crystal  symmetry  case  theory  remark  result  measured
orthorhombic SnGe5  Imm2  -  WC  doubtful  density of states within about 0.2 eV of the Fermi level 0.025 states/eV per atom  -
stishovite (SiO2)  P42/mnm  neutral Si vacancy, 24-atom cell  PBE  doubtful: the moment doesn't fit the electron count, so bands are partly filled on this k-mesh  net spin moment of the cell 3.343 μB; largest spin moment on one atom 0.436 μB  -
fluorite-type LuH2(111)  -  8.7 Å thick film  PBE+D3  -  density of states within about 0.2 eV of the Fermi level 0.138 states/eV per atom  -
orthorhombic Ga2AlAsSb2(100)  Imm2  8.5 Å thick film  PBE  doubtful: it includes the strain energy of another functional's geometry  surface energy 0.50 J/m²  -
orthorhombic InGaN2(010)  Pmc21  11.7 Å thick film  HSE06@PBE  -  electron affinity 4.43 eV  -
orthorhombic PtGe2(010)  Pnnm  15.5 Å thick film  AM05  -  density of states within about 0.2 eV of the Fermi level 0.442 states/eV per atom  -
NiAs-type CrTe  -  -  CHGNet 0.3.0 (machine-learned potential)  -  volume 23.2 Å³ per atom  volume = 21.31 Å³/atom (diffraction)
MnP-type PtSi  -  -  PET-MAD-S 1.6 (machine-learned potential)  -  volume 15.2 Å³ per atom  volume = 14.79 Å³/atom (diffraction)
tetragonal Si3CGe2  I-4m2  -  LDA  -  lattice constant a 3.592 Å; lattice constant c 15.54 Å; density 3.999 g/cm³; mean distance to the nearest neighbour 2.174 Å; shortest distance between two atoms 2.038 Å  -
monoclinic Pd2Se3S  P21  I_S defect, 1/4 substitution  rev-vdW-DF2  -  lattice constant a 5.948 Å; lattice constant b 5.865 Å; lattice constant c 7.195 Å; mean distance from the doped site to its 3 nearest neighbours 2.732 Å; change in volume per atom 2.080 %  -
hexagonal Y4BiSbS3  P-6m2  -  RPBE  doubtful: it includes the strain energy of another functional's geometry  energy of mixing from Y4Sb2S3 and Y4Bi2S3 in the P-6m2 structure 0.959 meV/atom  -
zircon-type YPO4  -  N_O defect, 1/24 substitution  HSE06@PBE  -  theoretical widest gap near the Fermi level 4.367 eV; theoretical gap between filled and empty levels 2.401 eV; net spin moment of the cell 1 μB; largest spin moment on one atom 0.272 μB  undoped YPO4 (I41/amd): optical gap = 8.55 eV (powder, 7 K, exciton peak in VUV luminescence excitation spectrum)
monoclinic HfTiGe2Si2  C2  -  PET-OMat-S (machine-learned potential)  -  formation energy -0.43 eV per atom  -
orthorhombic LaYAl2O6  Imm2  -  LDA  -  theoretical widest gap near the Fermi level 4.043 eV; theoretical gap between filled and empty levels 4.043 eV  -
Al3InB2N6  P1  -  PBEsol  -  bulk modulus 232 GPa  -
TaB  -  slab model of the (001) surface, ≈8 Å thick, Ta → Nb substitution at the outermost Ta sites  PBEsol  -  work function 3.51 eV  -
Zn2GeSiN4  Pc  neutral Ge-on-Zn antisite (site 2 of 2), 32-atom cell, from the pure elements  PBEsol+D3  doubtful: it includes the strain energy of another functional's geometry  formation energy 3.11 eV  -
Sc2Al  -  slab model of the (11-20) surface, ~7 Å thick  PBE  -  lattice constant a 6.162 Å; lattice constant b 8.486 Å; mean distance to the nearest neighbour 2.906 Å; height between the outermost atoms 5.120 Å  -
tetragonal HfZrTi2O8  I-4  neutral V_O defect (site 1 of 2), 24-atom supercell  PBE  -  largest shift of a host atom 0.236 Å  -
Bi3SbSe3Te3  -  Sn_Bi defect (site 1 of 3) in a sheet, 1/6 substitution  PBEsol  -  substitution energy 0.23 eV  -
monoclinic Co3Se4  -  -  PBE  -  volume 16.1 Å³ per atom  volume = 16.29 Å³/atom (diffraction)
monoclinic CoAl7(010)  C2/m  5.7 Å thick film  EAM (force field)  -  surface energy 1.43 J/m²  -
monoclinic SnSSe  C2/m  -  PET-MAD-S 1.6+D3(BJ) (machine-learned potential)  -  formation energy -0.51 eV per atom  -
trigonal K2PtF6(10-10)  P-3m1  10.2 Å thick film  PET-MAD-S 1.6 (machine-learned potential)  -  surface energy 0.28 J/m²  -